Computed values

With r²SCAN+D3(BJ), we obtain for Mg3BN3 (space group P63/m) a volume of 9.9 Å³ per atom. Measurements on Mg3BN3 (P63/mmc) find a volume of 12.46 Å³/atom (diffraction).
With HSE06, we obtain for tetragonal Ta3Au2 (space group I4/mmm, No. 139) a volume of 17.5 Å³ per atom.